{"formula": "Y3Ag2", "case": "thin (100)-oriented layer, roughly 8 angstroms thick", "xc": "DFT (PBE)", "E_vac − E_F [eV]": 3.4}
{"formula": "FeB-type hafnium monosilicide(100) slab", "case": "thickness t = 6.8 Å", "xc": "DFT (PBE)", "E_vac − E_F [eV]": 2.8}
{"formula": "carbon", "sg": "Fmmm, #69", "case": "two-dimensional (2D) nanosheet, 1L nanosheet", "xc": "DFT (r2SCAN)", "remark": "doubtful", "E_vac − E_F [eV]": 4.3, "measured": "C (P63/mmc): work function = 4.8 eV (film, 7 layers, Kelvin probe force microscopy in ultra-high vacuum)"}
{"formula": "TaPtS3Te", "case": "two-dimensional (2D) nanosheet", "xc": "DFT (PBEsol)", "remark": "doubtful", "E_vac − E_F [eV]": 5.1}
{"formula": "Au2AgSn(001) slab", "sg": "Cmcm, #63", "case": "thickness t = 9.8 Å", "xc": "DFT (PBEsol)", "E_vac − E_F [eV]": 4.7}
{"formula": "Co2Cu(001) slab", "sg": "P2/m, #10", "case": "thickness t = 18.2 Å", "xc": "DFT (PBE)", "E_vac − E_F [eV]": 4.9}
{"formula": "Ni2InSn(110) slab", "sg": "Fm-3m, #225", "case": "thickness t = 4.5 Å", "xc": "vdW-DF-C09", "E_vac − E_F [eV]": 4.4}
{"formula": "gold(111) slab", "sg": "Fm-3m, #225", "case": "thickness t = 14.1 Å", "xc": "MS2", "E_vac − E_F [eV]": 5.3, "measured": "work function = 5.33 eV (single crystal, (111) face, recommended from several methods)"}
{"formula": "rocksalt hafnium(III) nitride(110) slab", "case": "thickness t = 6.4 Å", "xc": "DFT (PBEsol)", "E_vac − E_F [eV]": 3.5, "measured": "HfN (Fm-3m): work function = 3.7 eV"}
{"formula": "AgCdIn(110) slab", "sg": "Fmmm, #69", "case": "thickness t = 4.7 Å", "xc": "AM05", "E_vac − E_F [eV]": 3.8}
{"formula": "V2WTi(110) slab", "sg": "Fm-3m, #225", "case": "thickness t = 6.5 Å", "xc": "DFT (PBEsol)", "E_vac − E_F [eV]": 4.8}
{"formula": "B20 CoSi", "sg": "P213", "case": "(001) surface, 4.4 Å film", "xc": "MS2", "E_vac − E_F [eV]": 4.6, "measured": "CoSi (P213): work function = 4.87 eV (polycrystal)"}